First-principles data

Task: estimate the vdW-DF3-opt1 result for Sr<sub>2</sub>YScAg<sub>4</sub>Zn<sub>4</sub> (space group #12) (remark: doubtful: it includes the strain energy of another functional's geometry).
Answer: ΔE<sub>f</sub> -0.32 eV/atom

Q: What does LDA give for AgMoP<sub>2</sub>S<sub>6</sub> (space group #13) (remark: doubtful: it includes the strain energy of another functional's geometry)?
A: The ΔE<sub>f</sub> is -0.45 eV/atom.

Q: What does MACE-MPA-0 (machine-learned potential) give for TaNO (space group #12) (-1.6% biaxial strain in the (100) plane)?
A: The volume per atom is 13.6 Å³/atom.
Experiment gives unstrained TaNO (C2/m) a volume of 13.51 Å³/atom (diffraction).

Q: What does HSE06 give for CuBSSe (space group #9)?
A: The unit-cell edge length a is 7.327 Å, the lattice constant b is 7.326 Å, the lattice parameter c is 5.816 Å, the density is 4.970 g cm⁻³, the mean nearest-neighbor separation is 2.058 Å and the interaxial angle β in the conventional cell is 127.5 °.

Q: What does r2SCAN+rVV10 give for ZrTiPd<sub>2</sub>Si<sub>2</sub> (space group #160) (+0.8% biaxial strain in the (11-20) plane)?
A: The hole effective mass (harmonic mean over directions) is 0.697 m₀, the E(ε) − E(0) is 1.810 meV per atom and the mean in-plane normal stress in the tension-positive convention is 2.098 GPa.

Q: What does OFR2 give for LaPd<sub>6</sub>Pb (space group #123)?
A: The calculated electronic band gap is 0.00 eV.

Task: estimate the PET-MAD-S 1.6 (machine-learned potential) result for W2TiSiC4 (space group P3m1).
Answer: elastic stiffness constant C<sub>44</sub> 64.20 GPa, Voigt-Reuss-Hill Poisson ratio ν<sub>VRH</sub> 0.343, polycrystalline longitudinal sound velocity 5.984 km s⁻¹, shear sound speed (polycrystalline) 2.929 km s⁻¹ and Debye characteristic temperature from elastic data 425.8 K

Q: What does PBEsol give for lanthanum copper oxysulfide (space group #129) (on the lattice of LaCuOSe)?
A: The effective mass of electrons is 0.66 m₀.

Task: estimate the PET-OMat-S (machine-learned potential) result for Ru<sub>3</sub>Cu<sub>2</sub>Si<sub>5</sub> (space group #166).
Answer: volume per atom 12.8 Å³/atom

Task: estimate the r²SCAN result for Pb<sub>2</sub>CdH<sub>6</sub> (space group #139).
Answer: ΔE<sub>f</sub> 0.42 eV/atom

Q: What does PET-OMAD-S (machine-learned potential) give for In<sub>2</sub>AsPS<sub>6</sub> (space group #59)?
A: The ΔE<sub>f</sub> is -0.14 eV/atom.

Task: estimate the HSE06 result for Cr4ZrSe8 (space group P-3m1) (+2.25% biaxial strain in the (0001) plane, other dimensions held).
Answer: highest spin moment of any atom 3.187 μB

Task: estimate the PET-OMat-S (machine-learned potential) result for Co<sub>6</sub>Pd<sub>5</sub>Ni (space group #71) (remark: doubtful: it relaxed to a cell whose proportions differ from the given one's by over 8%).
Answer: bulk modulus B 158 GPa

Q: What does HSEsol give for Ga4In3N7 (space group R3m)?
A: The effective mass of electrons is 0.24 m₀.

Q: What does MACE-MPA-0+D3(BJ) (machine-learned potential) give for SrNiSO<sub>6</sub> (space group #149)?
A: The shear modulus (VRH average) is 53.89 GPa, the VRH Young's modulus is 139.7 GPa, the elastic stiffness constant C<sub>11</sub> is 251.3 GPa, the elastic stiffness constant C<sub>12</sub> is 107.9 GPa, the elastic stiffness constant C<sub>13</sub> is 52.83 GPa and the elastic stiffness constant C<sub>33</sub> is 152.0 GPa.

Q: What does r²SCAN give for Nb<sub>4</sub>B<sub>2</sub>GeSe (space group #187) (on the lattice of Nb4B2SnSe)?
A: The DOS near E<sub>F</sub> (about ±0.2 eV) is 0.380 states/eV per atom.